- cubic Ga12FeTb4 (Im-3m, cubic): r2SCAN (remark: 4f moments left out) relative change in magnetic moment per unit volumetric strain, (dM/M)/(dV/V) 1.11, bulk modulus B 83.7 GPa
- epsilon-diiron nitride (P-31m, trigonal): r2SCAN relative change in magnetic moment per unit volumetric strain, (dM/M)/(dV/V) 0.91, bulk modulus B 169 GPa [lab value: Fe2N (ζ, Pbcn): bulk modulus = 162 GPa]
- rhombohedral GdTlS2 (R-3m, rhombohedral): r2SCAN+rVV10 relative change in magnetic moment per unit volumetric strain, (dM/M)/(dV/V) 0.00, bulk modulus B 51.2 GPa
- monoclinic In4SbS8 (Cm, monoclinic): r2SCAN+rVV10 relative change in magnetic moment per unit volumetric strain, (dM/M)/(dV/V) 0.13, bulk modulus B 27.3 GPa
- tetragonal Ta8Ti (I4/mmm, tetragonal): r2SCAN relative change in magnetic moment per unit volumetric strain, (dM/M)/(dV/V) 9.80, bulk modulus B 186 GPa
- Sr4CoIr3O12 (P-1): r2SCAN+U relative change in magnetic moment per unit volumetric strain, (dM/M)/(dV/V) 0.04, bulk modulus B 166 GPa
- orthorhombic RhMnLa2Si4 (Amm2, orthorhombic): r2SCAN relative change in magnetic moment per unit volumetric strain, (dM/M)/(dV/V) 0.74, bulk modulus B 105 GPa
- monoclinic Cr3Te2S2 (C2/m, monoclinic): r2SCAN relative change in magnetic moment per unit volumetric strain, (dM/M)/(dV/V) 0.38, bulk modulus B 61.9 GPa
- cubic RhFe4Zr (F-43m, cubic): r2SCAN relative change in magnetic moment per unit volumetric strain, (dM/M)/(dV/V) 0.71, bulk modulus B 176 GPa
- tetragonal GaPd4Mn3 (I4/mmm, tetragonal): r2SCAN relative change in magnetic moment per unit volumetric strain, (dM/M)/(dV/V) 0.34, bulk modulus B 145 GPa
- rhombohedral Zn8Au6Mn (R-3, rhombohedral): r2SCAN relative change in magnetic moment per unit volumetric strain, (dM/M)/(dV/V) 0.24, bulk modulus B 107 GPa
- hexagonal Fe4LuB (P6/mmm, hexagonal): r2SCAN relative change in magnetic moment per unit volumetric strain, (dM/M)/(dV/V) 0.76, bulk modulus B 158 GPa
- hexagonal Co12Lu2P7 (P-6, hexagonal): r2SCAN relative change in magnetic moment per unit volumetric strain, (dM/M)/(dV/V) 2.22, bulk modulus B 210 GPa
- tetragonal Ni5MnTe (P4/mmm, tetragonal): r2SCAN relative change in magnetic moment per unit volumetric strain, (dM/M)/(dV/V) 1.44, bulk modulus B 140 GPa
- trigonal ordered Zr0.5Ti0.5Cr2 (P-3m1, trigonal): r2SCAN relative change in magnetic moment per unit volumetric strain, (dM/M)/(dV/V) 8.36, bulk modulus B 120 GPa
- ScCo4B4 (P42/nmc): r2SCAN relative change in magnetic moment per unit volumetric strain, (dM/M)/(dV/V) 2.90, bulk modulus B 245 GPa
- monoclinic MoSc2 (C2/m, monoclinic): r2SCAN relative change in magnetic moment per unit volumetric strain, (dM/M)/(dV/V) 0.04, bulk modulus B 80.3 GPa
- monoclinic GaNi4Mn (C2/m, monoclinic): r2SCAN relative change in magnetic moment per unit volumetric strain, (dM/M)/(dV/V) 0.89, bulk modulus B 182 GPa
- rhombohedral Fe7Mn6 (R-3m, rhombohedral): r2SCAN relative change in magnetic moment per unit volumetric strain, (dM/M)/(dV/V) 0.79, bulk modulus B 116 GPa
- ZrV2Ga2 (I4/mmm): r2SCAN relative change in magnetic moment per unit volumetric strain, (dM/M)/(dV/V) 3.31, bulk modulus B 122 GPa
- tetragonal CuPd6V (P4/mmm, tetragonal): r2SCAN relative change in magnetic moment per unit volumetric strain, (dM/M)/(dV/V) 2.64, bulk modulus B 182 GPa
- Heusler SnFeCo2: r2SCAN relative change in magnetic moment per unit volumetric strain, (dM/M)/(dV/V) 0.26, bulk modulus B 180 GPa
- Na3MnAs2 (Ibam): r2SCAN relative change in magnetic moment per unit volumetric strain, (dM/M)/(dV/V) 0.11, bulk modulus B 18.8 GPa
- Sc2Hf3Co2 (C2/m): r2SCAN relative change in magnetic moment per unit volumetric strain, (dM/M)/(dV/V) 2.64, bulk modulus B 98.7 GPa
- trigonal ZrScN (P3m1, trigonal): r2SCAN relative change in magnetic moment per unit volumetric strain, (dM/M)/(dV/V) -1.21, bulk modulus B 123 GPa
- Y2CrMnSi2C (Cm): r2SCAN relative change in magnetic moment per unit volumetric strain, (dM/M)/(dV/V) 1.80, bulk modulus B 104 GPa
- tetragonal Ni2TlSe2 (I4/mmm, tetragonal): r2SCAN relative change in magnetic moment per unit volumetric strain, (dM/M)/(dV/V) 0.78, bulk modulus B 46.8 GPa
- tetragonal Ni9CeGe4 (I4/mcm, tetragonal): r2SCAN relative change in magnetic moment per unit volumetric strain, (dM/M)/(dV/V) 1.17, bulk modulus B 171 GPa
- Cu(HSeO3)2 (P21/c): r2SCAN relative change in magnetic moment per unit volumetric strain, (dM/M)/(dV/V) 0.00
- orthorhombic NiLaO3 (Pnma, orthorhombic): r2SCAN+U relative change in magnetic moment per unit volumetric strain, (dM/M)/(dV/V) 1.39, bulk modulus B 165 GPa [lab value: NiLaO3 (R-3c): bulk modulus = 188 GPa (powder, room-temperature measurement)]
- orthorhombic CoBi2SbO8 (Cmmm, orthorhombic): r2SCAN+U relative change in magnetic moment per unit volumetric strain, (dM/M)/(dV/V) 0.03, bulk modulus B 162 GPa
- CrPd5Au2 (I4/mmm): r2SCAN relative change in magnetic moment per unit volumetric strain, (dM/M)/(dV/V) 0.44, bulk modulus B 168 GPa